First-principles data

Au8S (F-43m) | PBEsol | density of states within about 0.2 eV of the Fermi level 0.139 states/eV per atom
In2AsSb (P-4m2) | PBE | formation energy -0.16 eV/atom
Ga2In2N3As (Pmm2) | LDA | formation energy -0.33 eV/atom
NiCo2Ir (P4/mmm) | PBEsol (remark: doubtful: it includes the strain energy of another functional's geometry) | formation energy 0.09 eV/atom
CsCl-type RuZr | SCAN | density of states within about 0.2 eV of the Fermi level 0.238 states/eV per atom | mean Fermi velocity 7.697 10⁵ m/s
TaSTe (F-43m), with the lattice vectors of ReSTe | revPBE (remark: doubtful) | density of states within about 0.4 eV of the Fermi level 0.665 states/eV per atom
SnGeBi2Te5 (Cm), ε = +3.6% along [100], all other strain components zero | PET-MAD-S 1.6 (machine-learned potential) | energy relative to the unstrained cell 7.452 meV/atom | uniaxial stress, positive in tension 1.811 GPa
Pd2PBr (P-6m2) | rev-vdW-DF2 (remark: doubtful) | volume 21.3 Å³/atom
rhombohedral NbKO3, pressure: 6 GPa | LDA | lowest optical phonon at the zone centre (negative if imaginary) 123.8 cm⁻¹ | mean electronic relative permittivity 5.933 | long-wavelength refractive index (mean over directions) 2.436 | birefringence (extraordinary less ordinary index) -0.041; vs observed: NbKO3 (Amm2) at ambient pressure: electronic permittivity 4.5 (single crystal, at 1060 nm, square of refractive index at 1.06 um), refractive index 2.2 (single crystal, at 633 nm); NbKO3 (orthorhombic, Amm2) at ambient pressure: size of the birefringence 0.1789 (single crystal, at 532 nm)
GaBN2 (P3m1) | r2SCAN | calculated band gap 3.79 eV
HfO2, sheet | PW91 | hole mass (harmonic mean over directions) 1.628 m_e | mean in-plane Young's modulus of the sheet 160.5 N/m
Cd7MgO8 (P3m1) | SevenNet-0 (machine-learned potential) | volume 16.4 Å³/atom
sphalerite-type CdSe | LDA | Poisson's ratio (Hill average) 0.370 | longitudinal speed of sound in a polycrystal 3.710 km/s | transverse speed of sound in a polycrystal 1.683 km/s | elastic Debye temperature 188.4 K; vs observed: CdSe (P63mc): Poisson's ratio 0.37, longitudinal speed of sound 3.68 km/s (polycrystal, 295 K, ultrasonic pulse-echo), transverse speed of sound 1.59 km/s, Debye temperature 181 K
Nb4AsP3 (C2), biaxially strained by +2% in the (010) plane, cell otherwise fixed | PBEsol (remark: doubtful) | density of states within about 0.2 eV of the Fermi level 0.124 states/eV per atom
perovskite FeTiO3 (Pnma), biaxially strained by +2% in the (100) plane, cell otherwise fixed | PBEsol (remark: not the ground state; doubtful) | energy relative to the unstrained cell 9.897 meV/atom
NiSnO2Cl2, sheet, +0.75% uniaxial strain along a shortest lattice vector | LDA (remark: doubtful) | transverse strain in the plane -0.113 %
MgZn2O3 (Cmc21) | HSE06@PBE | calculated smallest direct gap 3.234 eV; vs observed: MgZn2O3 (alloy, P63mc): band gap 3.99 eV (film, optical transmission)
Zn6MgO7 (Imm2) | LDA | hole mass (harmonic mean over directions) 0.588 m_e
HfCdBr6 (R3) | r2SCAN+rVV10 | calculated smallest direct gap 3.322 eV
NbZrHf2N4 (Cmmm), uniaxial [001] strain of -3% | r2SCAN | longest distance from N to its first shell of neighbours 2.269 Å | mean transverse strain 0.865 %
PbHgSSe (Pmm2) | r2SCAN | volume 32.6 Å³/atom
SnHfSe4 (I-4), with the lattice vectors of HfSnS4 | PBE0@PBE | calculated band gap 2.53 eV
CdF2, sheet, +1.6% uniaxial strain along a shortest lattice vector | PBEsol (remark: doubtful) | hole mass (harmonic mean over directions) 2.003 m_e
K2Se (P63/mmc), at 0.5 GPa | PET-OMAD-S (machine-learned potential) | volume 30.0 Å³/atom; vs observed: K2Se (Fm-3m) at ambient pressure: volume 37.69 Å³/atom (diffraction)
MgO, sheet | LDA | mean in-plane Young's modulus of the sheet 128.5 N/m
ScNaK2F6 (P4/mmm) | LDA (remark: doubtful) | mean electron effective mass 4.15 m_e
Hf2CN (P4/mmm) | revTPSS | volume 11.9 Å³/atom
Na2FBr (Pmmn) | PW91 | calculated band gap 3.28 eV
TiHfSe4, sheet, uniaxial Δa/a0 = +4%, with a the shortest lattice vector | LDA (remark: doubtful) | density of states within about 0.2 eV of the Fermi level 0.120 states/eV per atom
SbAl5PAs5 (Cm) | MACE-MPA-0 (machine-learned potential) | formation energy -0.36 eV/atom
Au3Co3Mn2 (P-4m2) | r2SCAN | net magnetic moment 1.64 μB/atom
D019 SnFe3, magnetic moments reversed on every other (0001) plane | revPBE (remark: doubtful: it includes the strain energy of another functional's geometry) | energy relative to the ferromagnetic start 181.1 meV per Fe atom